Computed values

formula; symmetry; case; theory; remark; mean atomic volume [Å³/atom]; lab value
MgSbF5; P21/c, #14; -; PET-MAD-S 1.6 (machine-learned potential); -; 13.6; -
InAgO; Cmme, #67; -; SevenNet-l3i5 (machine-learned potential); doubtful: it relaxed to a cell whose proportions differ from the given one's by over 8%; 19.8; -
ScMnCo; Amm2, #38; biaxially strained by -1% in the (100) plane; DFT-PBE; doubtful; 13.7; -
HfTaMoC3; P3m1, #156; -; DFT-PBEsol; -; 11.1; -
zinc zirconate (ZnZrO3); Pm-3m, #221; at 6 gigapascals; PET-OMat-S (machine-learned potential); -; 13.4; -
Cd4SSeTe2; C2/m, #12; -; DFT (LDA); -; 23.3; -
NaMnH3; Pm-3m, #221; biaxially strained by +1.5% in the (111) plane; DFT-PBEsol; not the ground state; 10.3; -
PdNi; R-3m, #166; -; PET-OMat-S (machine-learned potential); -; 13.3; -
TiVGe2; Pmmm, #47; at 3 gigapascals; DFT-PBEsol; -; 14.5; -
TeSeMoO9; Amm2, #38; -; MACE-MPA-0 (machine-learned potential); -; 13.6; -
bismuth niobate (BiNbO4); P-1, #2; -; MACE-MPA-0+D3(BJ) (machine-learned potential); -; 13.8; volume 13.55 Å³/atom (diffraction)
Fe2PtNi5; Pmm2, #25; +3% strain applied along the [001] axis; EAM (force field); -; 11.4; -
Ag3Zn; R-3m; -; DFT (LDA); -; 15.5; -
Al2PCl2Br; P2/m, #10; -; DFT (LDA); -; 24.8; -
SnGeSi2O8; Cmm2; -2% biaxial strain in the (001) plane; DFT-PBE; -; 9.3; -
Mg2MnAs2O9; I4cm, #108; -; PBE+U; -; 14.6; -
magnesium selenate (MgSeO4); Cmcm, #63; -; RPBE; -; 13.4; -
HfTaN2; Amm2; +3% uniaxial strain along [001]; PET-OMat-S (machine-learned potential); -; 11.3; -
SiGe; P3m1, #156; -; Tersoff (force field); -; 21.3; -
rock-salt cesium hydride; -; -; PBE+D3(BJ); -; 32.2; volume 32.40 Å³/atom (diffraction)
Pb2TiSnO6; Pmm2; -0.5% biaxial strain in the (001) plane; SevenNet-0 (machine-learned potential); -; 13.8; -
PbZr3O4F6; Fm-3m, #225; biaxially strained by +1.5% in the (001) plane; DFT-PBEsol; -; 11.7; -
Ba2LaNbO6; Fm-3m, #225; -; SevenNet-l3i5 (machine-learned potential); -; 16.9; Ba2LaNbO6 (C2/m): volume 15.61 Å³/atom (300 K, diffraction)
δ3-molybdenum mononitride; -; -; DFT-PBEsol; -; 9.8; volume 10.01 Å³/atom (diffraction)
BaSrHfZrO6; P2/m, #10; at 2 gigapascals; MACE-MPA-0+D3(BJ) (machine-learned potential); -; 14.3; -
InBN2; P3m1, #156; -; DFT-PBE; -; 10.7; -
GeSb2Se4; I-4m2, #119; at 1 gigapascals; DFT-PBEsol; -; 25.0; -
Sn3Ge4Si3; Cm; +2% biaxial strain in the (11-20) plane; revTPSS; -; 26.2; -
Ru3Cu3Al2; R-3m, #166; -; DFT-PBE; -; 13.5; -
CaIrO3; Cmcm; -0.8% biaxial strain in the (001) plane; DFT-PBEsol; -; 11.0; unstrained CaIrO3 (Cmcm): volume 11.34 Å³/atom (diffraction)
Pd2AuBi; Fm-3m, #225; -; PET-MAD-S 1.6 (machine-learned potential); -; 18.3; -
Cs2AgAlF6; Fm-3m, #225; -; DFT-PBEsol; -; 16.2; -